Calculations on TiRhCuGa (space group F-43m) (+1.2% biaxial strain in the (111) plane) with PET-OMat-S (machine-learned potential) (remark: without LO-TO splitting) yield a top zone-centre optical mode of 226 1/cm.
Calculations on GaBP2 (space group R3m, #160) ((10-10) plane strained biaxially by +1%) with r2SCAN yield an average volume per atom of 16.1 Å³ per atom.
Calculations on Zr3GeO8 (space group P-43m, #215) with PET-OMat-S+D3(BJ) (machine-learned potential) (remark: without LO-TO splitting) yield a top zone-centre optical mode of 723 1/cm.
With PBEsol, we obtain for dimagnesium silicate (Mg2SiO4) (space group Cmc2_1, #36) ((001) plane strained biaxially by +1.2%) (remark: without LO-TO splitting) a top zone-centre optical mode of 874 1/cm. When unstrained Mg2SiO4 (Fd-3m) is measured, the highest zone-centre phonon is 834 cm⁻¹ (Raman).
Calculations on ordered BeS0.2Te0.8 (space group R3m, #160) with PBEsol (remark: without LO-TO splitting) yield a top zone-centre optical mode of 592 1/cm.
With LDA, we obtain for ordered Sn0.3Si0.7 (space group I-4m2, #119) a calculated E_g of 0.00 eV.
Calculations on Ca3Nb2O8 (space group C2/m, #12) with PBEsol yield an electron effective mass of 0.59 m0.
With r2SCAN, we obtain for MgB2GeO6 (space group R-3, #148) a lowest optical phonon frequency at Γ (imaginary shown as negative) of 273.4 1/cm, a lattice thermal conductivity (κ_xx + κ_yy + κ_zz)/3 at 300 K of 18.69 W m⁻¹ K⁻¹, a κ_lat ⊥ c at 300 K of 21.63 W m⁻¹ K⁻¹, a c-axis κ_lat at 300 K of 12.80 W m⁻¹ K⁻¹ and an average lattice thermal conductivity of the isotopically pure crystal at 300 K of 19.60 W m⁻¹ K⁻¹.
With r2SCAN, we obtain for AgHfZn4 (space group P6/mmm) (on the lattice of MgHfZn4) a phonon-limited basal-plane resistivity at 300 K of 26.20 μΩ·cm, a c-axis ρ_e-ph at 300 K of 15.29 μΩ·cm, a total EPC strength λ of 0.539 and an electronic MFP λ_e (T = 300 K) of 6.136 nm.
With HSE06, we obtain for ordered Si0.1Ge0.9 (space group I-4m2, #119) (+0.8% [110] uniaxial strain) a mean transverse strain ε_trans of -0.205 %.
With LDA, we obtain for 10H-carborundum (space group P3m1, #156) (-0.5% [0001] uniaxial strain) a strain energy of 0.452 meV per atom and a tension-positive uniaxial stress of -2.771 GPa.
With r2SCAN, we obtain for MgCdS2 (space group I-42d) an average volume per atom of 24.0 Å³ per atom.
With HSE06, we obtain for Cs2CdCl3I (space group I4mm, #107) (lattice fixed to that of Cs2PbCl3I) a calculated E_g^dir of 3.940 eV.
With LAK, we obtain for RbCdIrBr5Cl (space group P1, #1) (remark: doubtful: it includes the strain energy of another functional's geometry) an excess enthalpy over a mechanical mixture of P312 RbCdIrCl6 and P312 RbCdIrBr6 of -0.996 meV per atom.
With PBEsol, we obtain for Na3GaI4 (space group I4/mmm, #139) an electron effective mass of 0.28 m0.
With r2SCAN, we obtain for Ca4Cu3AuGa2 (space group Cm) (+2% biaxial strain in the (001) plane, other dimensions held) a calculated E_g of 0.00 eV.
With GW (G0W0@r²SCAN), we obtain for Bi2SSeTe (space group P2_1/m, #11) a calculated E_g^dir of 1.008 eV.
With PBEsol, we obtain for phase III nitrate of potash an electron effective mass of 2.53 m0.
Calculations on Al2SnSe (space group I-42d, #122) (ε_biax = +3% in the (110) plane, all other strains zero) with TM yield a strain energy of 16.33 meV per atom and a mean in-plane stress (negative in compression) of 3.348 GPa.
Calculations on cubic inverse perovskite Ca3GeO (pressurized to 4 GPa) with MACE-MPA-0 (machine-learned potential) yield an average volume per atom of 20.6 Å³ per atom. In the lab, Ca3GeO (Pm-3m) at ambient pressure shows a volume of 21.14 Å³/atom (diffraction).
Calculations on ScTiCu4In2 (space group P4/mmm, #123) with r2SCAN yield an average volume per atom of 15.5 Å³ per atom.
Calculations on hexagonal InFeO3 with PBEsol+DMFT (remark: not the ground state) yield a largest local d moment surviving at long times in the paramagnet of 4.680 μB and a maximum equal-time d-shell moment of 4.709 μB.
Calculations on HfO2 (space group Pa-3) with optB88-vdW yield a frequency of the highest optical mode at Γ in the computed cell of 681.6 1/cm.
With PBEsol+DMFT, we obtain for MgNbVO2F8 (space group Cm, #8) (+2.4% [100] uniaxial strain) a largest local d moment surviving at long times in the paramagnet of 0.000 μB and a maximum equal-time d-shell moment of 1.373 μB.